Task: estimate the PBEsol result for an atomically thin sheet of ordered In₀.₅Ga₀.₅Se (uniaxial strain εxx = +2%, x ∥ shortest lattice vector).
Answer: average nearest-neighbor distance ⟨dNN⟩ 2.552 Å, z_max − z_min of the atomic positions 5.066 Å, distance from gallium to the closest atom in its first coordination shell 2.495 Å, distance from Ga to its farthest first-shell neighbor 2.607 Å and in-plane strain perpendicular to the loading direction -0.529 %

Q: What does r2SCAN give for Ba2FeNbO6 (space group P4/mmm) (remark: not the ground state)?
A: The mean atomic volume is 13 Å³/atom.

Q: What does LDA give for anatase-type SnO2 (space group I41/amd) (remark: without LO-TO splitting)?
A: The maximum zone-center phonon frequency (no LO-TO splitting) is 748 1/cm.
In the lab, SnO2 (rutile, P42/mnm) shows a highest zone-centre phonon of 782 cm⁻¹ (single crystal, B2g).

Task: estimate the PET-OMat-S (machine-learned potential) result for HfTiTaN₃ (space group P3m1, #156).
Answer: mean atomic volume 11 Å³/atom

Q: What does GW (G0W0 from PBE) give for CdSnMgO₃ (space group P4mm, #99) (at a pressure of 6 GPa)?
A: The calculated energy band gap is 1.9 eV.

Task: estimate the PBE result for Pb₂SnTiO₆ (space group P4/mmm, #123) (at a pressure of 6 GPa).
Answer: calculated minimum direct band gap 1.812 eV

Task: estimate the r2SCAN result for NaCl-type YS.
Answer: elastic stiffness coefficient c44 26.19 GPa
Measurements on it find a C44 of 30 GPa.

Task: estimate the vdW-DF-C09 result for MnFeCoPd (space group P4mm, #99).
Answer: net magnetic moment μ 1.7 Bohr magnetons per atom